Compound & Symmetry & Functional & Bulk modulus [GPa] & experiment \\
\hline
Sc$_3$Ru$_2$Rh & P-3m1 & PET-OMAD-S (machine-learned potential) & 140 & - \\
Mo2RhAl & Pmmm & DFT-PBEsol & 239 & - \\
LaYNi$_4$In$_2$ & P-6m2 & DFT-PBEsol & 84 & - \\
zirconium disulfide & P2$_1$/m & DFT-PBEsol & 81 & ZrS2 (P-3m1): bulk modulus = 32.7 GPa (powder, synchrotron XRD without pressure medium) \\
Cs$_3$In$_2$I$_5$ & C2/m & DFT-PBEsol & 12 & - \\
CaAu$_2$Si & R-3m & DFT-PBEsol & 74 & - \\
LaLuSbTe & R3m & DFT-PBEsol & 64 & - \\
tribarium tungstate & C2/m & DFT-PBEsol & 100 & - \\